First-principles data

Task: estimate the PBEsol result for a neutral Zn antisite on the Cd site (site 1 of 3) in Cd3O7Zn4 in R3m (42-atom cell, from the pure elements).
Answer: defect formation energy -1.05 eV

Task: estimate the r²SCAN result for a (100)-oriented surface of O4Ra2Zr in I4/mmm (10.5 Å film).
Answer: electron affinity 0.99 eV

Task: estimate the r²SCAN result for Sr substituting for Ca in CaNi2P2O8 in R-3 (1 in 4).
Answer: total magnetization of the cell 0.000 μB and highest spin magnetic moment among all atomic sites 1.699 μB

Task: estimate the SevenNet-0 (machine-learned potential) result for the (0001) surface of Fe3Pt in P63/mmc (6.4 Å film).
Answer: E_surf 1.30 J/m²

Q: What does SOGGA give for LaPtSi2 in C2/c?
A: The N(E) within ~0.4 eV of E_F is 0.373 states/eV per atom.

Q: What does r²SCAN give for a (111)-oriented surface of Ca6IrSr2 in Fm-3m (13.0 Å film)?
A: The work function φ is 2.74 eV.

Q: What does r2SCAN+rVV10 give for In replacing Mg in MgO3V in Cmcm (1 in 6)?
A: The ΔE_sub is 4.55 eV.

Q: What does AM05 give for a (100)-oriented surface of HfSbTe in Immm (9.6 Å film) (remark: doubtful: it includes the strain energy of another functional's geometry)?
A: The E_surf is 1.19 J/m².

Q: What does rev-vdW-DF2 give for Hf substituting for Zr (14-fold site) in Zr3AlN in Cmcm (8.33% Hf)?
A: The N(E) within ~0.4 eV of E_F is 0.618 states/eV per atom.

Q: What does rVV10 give for Pb replacing Ta in 1T-S2Ta in P-3m1 (5.56% Pb) (remark: doubtful: the cells may differ in a second way, such as a distortion that only some of them made, so their differences needn't come from the stated change)?
A: The N(E) within ~0.4 eV of E_F is 0.396 states/eV per atom.

Task: estimate the r2SCAN+SOC result for a (101)-oriented surface of Sb2Ti5Zn in I4/mcm (6.9 Å film).
Answer: work function φ 3.73 eV

Q: What does WC give for a (11-20)-oriented surface of Cu3NiSi2Sr2 in P3m1 (4.1 Å film)?
A: The N(E) within ~0.2 eV of E_F is 0.590 states/eV per atom.

Experimentally, Nb2O5 (C2/c) has a volume of 11.91 Å³/atom (diffraction).
Task: estimate the r²SCAN result for Nb2O5 in C2/m (remark: doubtful: a label or description may not fit the structure that was computed).
Answer: volume 17.2 Å³ per atom

Task: estimate the PBEsol result for Sb replacing Nb in fergusonite LuNbO4 in C2/c (1 in 4).
Answer: cell length a 6.938 angstrom, b-axis length 10.78 angstrom, c-axis length 5.027 angstrom, average bond length at the dopant site (4 nearest neighbors) 1.934 angstrom and per-atom volume change ΔV/V_0 0.332 %

Q: What does BLYP give for a (110)-oriented surface of Cd2SeTe in I-42d (4.4 Å film)?
A: The electron affinity is 3.50 eV.

Q: What does PBEsol give for BiGeNaTe3 in Cm?
A: The calculated band gap is 0.81 eV.

Task: estimate the OFR2 result for the (101) surface of RhPd5 in P4/mmm (10.6 Å film) (remark: doubtful).
Answer: N(E) within ~0.2 eV of E_F 2.113 states/eV per atom

Task: estimate the PBEsol result for a (11-20)-oriented film of AsAuBi2 (about 10 Å thick (on the ordered crystal's own axes)).
Answer: cell length a 7.126 angstrom, b-axis length 7.332 angstrom, average nearest-neighbor distance 2.822 angstrom and out-of-plane distance between the outermost atoms 8.331 angstrom

Task: estimate the LDA result for a (110)-oriented surface of BeH2 in I-42d (5.6 Å film) (remark: doubtful: it includes the strain energy of another functional's geometry).
Answer: E_surf 1.08 J/m²

Task: estimate the LDA result for Al replacing Ge (site 1 of 3) in CaGe3S4 in Pm (8.33% Al) (remark: doubtful).
Answer: total magnetization of the cell 0.000 μB and highest spin magnetic moment among all atomic sites 0.000 μB

Experimentally, In2O3 (Ia-3) has a formation enthalpy of -930.9 kJ/mol (298 K).
Task: estimate the r²SCAN result for bixbyite In2O3.
Answer: ΔH_f -1.85 eV/atom

Task: estimate the r²SCAN result for the (110) surface of Ru3Ir2NiAl2 in P4/mmm (7.7 Å film).
Answer: average nearest-neighbor distance 2.509 angstrom, vertical distance between the film's topmost and bottommost nuclei 6.157 angstrom and minimum atomic pair distance r_min 2.396 angstrom

Q: What does r²SCAN give for a (010)-oriented surface of BiGaSe3 in P2_1/m (7.8 Å film) (remark: doubtful: the cells may differ in a second way, such as a distortion that only some of them made, so their differences needn't come from the stated change)?
A: The ionization potential (IP) is 5.55 eV.

Q: What does OFR2 give for AgCu2LiO4 in Pmm2?
A: The volume is 11.2 Å³ per atom.

Task: estimate the SevenNet-l3i5 (machine-learned potential) result for a (010)-oriented surface of AuBaBiPtSb in P2_1/m (4.8 Å film).
Answer: E_surf 0.29 J/m²

Q: What does r²SCAN give for BeNaAgSiSe4 in I-4?
A: The electron band mass is 0.19 m0.

Task: estimate the r²SCAN result for W substituting for Ga in rhombohedral LaGaO3 in R-3c (1 in 8).
Answer: cell length a 5.571 angstrom, c-axis length 13.37 angstrom, average bond length at the dopant site (6 nearest neighbors) 2.077 angstrom and per-atom volume change ΔV/V_0 1.589 %

Task: estimate the OFR2 result for C4CrMo5N6Ta4 in P3m1 (far pair) (remark: doubtful: it includes the strain energy of another functional's geometry).
Answer: pair association energy (negative favors association) 0.201 eV

Task: estimate the TASK result for an ultrathin sheet of AsP3 (remark: doubtful).
Answer: electron affinity 3.44 eV

Task: estimate the HSE06 result for a (001)-oriented surface of MoO8TiV2 in Immm (9.8 Å film) (remark: doubtful: it includes the strain energy of another functional's geometry).
Answer: E_surf 0.37 J/m²

Task: estimate the PET-MAD-S 1.6 (machine-learned potential) result for As9In8Lu in Cm (middle pair).
Answer: pair association energy (negative favors association) 0.005 eV

Q: What does optB88-vdW give for Hf substituting for Ti in ε-Ti2N in P42/mnm (6.25% Hf)?
A: The N(E) within ~0.4 eV of E_F is 0.534 states/eV per atom.